Calculated properties

Task: estimate the GGA-PBEsol result for RhCo3Ni2 (space group Pm) (remark: doubtful: it relaxed to a cell whose proportions differ from the given one's by over 8%).
Answer: theoretical band gap 0.00 eV

Task: estimate the r2SCAN+D3(BJ) result for TaW2MoS8 (space group Cm).
Answer: lattice constant a 25.14 Å, lattice constant b 3.211 Å and lattice constant c 5.566 Å

Task: estimate the r²SCAN result for Li5Y3 (space group Amm2) (remark: doubtful).
Answer: transverse speed of sound in a polycrystal 2.277 km/s and elastic Debye temperature 256.5 K

Task: estimate the HISS result for NbS (space group P3m1).
Answer: density of states within about 0.4 eV of the Fermi level 0.512 states/eV per atom

Task: estimate the vdW-DF-cx result for the V(Sb)^{×} defect (site 1 of 3) in InAl5P3Sb3 (space group P3m1) (simulation box of 48 atoms).
Answer: largest spin moment on one atom 0.088 μB

Task: estimate the rev-vdW-DF2 result for the V(Sn)^{×} defect (site 3 of 3) in La4PdSn3 (space group Pmm2) (simulation box of 32 atoms).
Answer: density of states within about 0.4 eV of the Fermi level 0.944 states/eV per atom

Task: estimate the r2SCAN+D3(BJ)-ATM result for a neutral Cd vacancy (site 2 of 3) in Cd3Ga2GeO8 (space group Cm) (28-atom cell).
Answer: net spin moment of the cell 2 μB and largest spin moment on one atom 0.662 μB

Q: What does r²SCAN give for the Se(O) defect (site 3 of 4) in BaTeO4 (space group P2_1/c) (substitution level 1/32) (remark: doubtful: the cell isn't fully relaxed)?
A: The substitution energy is 3.26 eV.

Task: estimate the rVV10 result for an atomically thin sheet of TiSnPtSe6 (space group P312) (N = 2 layers).
Answer: ionization potential 5.81 eV

Task: estimate the GGA-PBEsol result for the (110) surface of Cs2NaTiBr6 (space group Fm-3m) (15.4 Å film).
Answer: surface energy 0.17 J/m2

Task: estimate the r2SCAN+D3(BJ)-ATM result for a (100)-oriented surface of orthorhombic SrCuO2 (film thickness 7.2 Å).
Answer: density of states within about 0.2 eV of the Fermi level 0.270 states/eV per atom

Q: What does r²SCAN give for the Ba(i)^{×} defect in BaZn2Bi2 (space group I4/mmm) (simulation box of 25 atoms)?
A: The density of states within about 0.4 eV of the Fermi level is 0.319 states/eV per atom.

Task: estimate the r²SCAN result for a (101) thin film of ScAgAs2 (about 11 Å thick, orientation given in the ordered crystal's axes, with cadmium in place of the outermost silver).
Answer: work function 3.35 eV

Task: estimate the r2SCAN+rVV10 result for the Hg(S)^{×} defect (next to 3 Hg and 1 Zn) in HgZn2SSe2 (space group Pm) (supercell size: 24 atoms, reference: pure elements).
Answer: formation energy 2.45 eV

Task: estimate the OFR2 result for the V(Co)^{×} defect (site 1 of 4) in WCo4NiSi9 (space group R3m) (simulation box of 45 atoms).
Answer: density of states within about 0.4 eV of the Fermi level 0.332 states/eV per atom

Q: What does PBEsol+DMFT give for Li5CuO4 (space group C2/m)?
A: The largest lasting moment of a d shell in the paramagnet is 0.029 μB and the largest instantaneous moment of a d shell is 0.817 μB.

Task: estimate the CAM-B3LYP result for the V(H)^{×} defect in KHClI (space group Pm) (simulation box of 32 atoms).
Answer: theoretical gap between filled and empty levels 4.837 eV, net spin moment of the cell 1 μB and largest spin moment on one atom 0.427 μB

Task: estimate the HSE result for a (11-20)-oriented surface of Ni2AuInSb (space group P3m1) (film thickness 8.5 Å).
Answer: work function 4.59 eV

Task: estimate the GGA-PBEsol result for D019 MoCo3 (space group P6_3/mmc).
Answer: formation energy -0.11 eV/atom
Experimentally, it has a formation enthalpy of -21.2 kJ/mol (298 K, solid-electrolyte emf data).

Task: estimate the HISS result for a (11-20)-oriented surface of SrNiCuSi (space group P-6m2) (film thickness 4.0 Å).
Answer: theoretical band gap 0.00 eV

Q: What does r2SCAN+D3(BJ)+SOC give for the Sn(Hf)^{×} defect (site 2 of 3) in Hf5C3Sn2 (space group P-1) (supercell size: 30 atoms, reference: pure elements) (remark: doubtful: it includes the strain energy of another functional's geometry)?
A: The formation energy is 4.63 eV.

Task: estimate the r2SCAN+rVV10 result for the Co(Sn)^{×} defect in CoPt6Sn (space group P4/mmm) (simulation box of 32 atoms).
Answer: density of states within about 0.4 eV of the Fermi level 0.758 states/eV per atom, spin polarisation near the Fermi level -3.07 % and largest spin moment on one atom 2.415 μB

Q: What does GGA-PBEsol give for a (110)-oriented surface of Pt5NiCu4 (space group P4/mmm) (film thickness 3.8 Å)?
A: The surface energy is 2.27 J/m2.

Task: estimate the WC result for a (001)-oriented surface of PdHg (space group P2_13) (film thickness 5.2 Å) (remark: doubtful).
Answer: density of states within about 0.2 eV of the Fermi level 0.364 states/eV per atom

Task: estimate the HSE result for a (100)-oriented surface of Ca4BiTe2I (space group I4/mmm) (film thickness 9.5 Å).
Answer: mean distance to the nearest neighbour 3.125 Å, distance between the film's outermost nuclei 6.879 Å and shortest distance between two atoms 3.033 Å

Task: estimate the r²SCAN result for Cd substituting for Sb (site 3 of 3) in La4Ni3Sb8 (space group Fmm2) (1 in 16).
Answer: lattice constant a 8.851 Å, lattice constant b 8.879 Å, lattice constant c 19.99 Å, mean distance from the doped site to its 3 nearest neighbours 2.661 Å and change in volume per atom 0.394 %

Task: estimate the r2SCAN+rVV10 result for Mn substituting for Mo in MoFe4Pt (space group F-43m) (1 in 4) (remark: doubtful).
Answer: density of states within about 0.4 eV of the Fermi level 0.711 states/eV per atom, spin polarisation near the Fermi level -29.41 %, net spin moment of the cell 41.04 μB and largest spin moment on one atom 3.990 μB

Task: estimate the HSE result for a (11-20)-oriented surface of Mg2Ag3In (space group P-3m1) (film thickness 9.4 Å).
Answer: work function 4.06 eV

Task: estimate the HSE result for the Sb(Ca) defect in CaB4O7 (space group Pmn2_1) (substitution level 1/4).
Answer: substitution energy 7.83 eV

Q: What does GGA-PBEsol give for a (100)-oriented surface of UNCl (space group P4/nmm) (film thickness 15.3 Å)?
A: The mean distance to the nearest neighbour is 2.439 Å, the distance between the film's outermost nuclei is 13.39 Å and the shortest distance between two atoms is 2.117 Å.

Task: estimate the r²SCAN result for Zn3Al2Sn3N8 (space group Pm).
Answer: lattice constant a 5.764 Å, lattice constant b 3.336 Å and lattice constant c 10.77 Å

Q: What does r²SCAN give for Al substituting for Ga in Sr2ScGaO5 (space group Cm) (1 in 4)?
A: The theoretical widest gap near the Fermi level is 3.507 eV and the theoretical gap between filled and empty levels is 3.507 eV.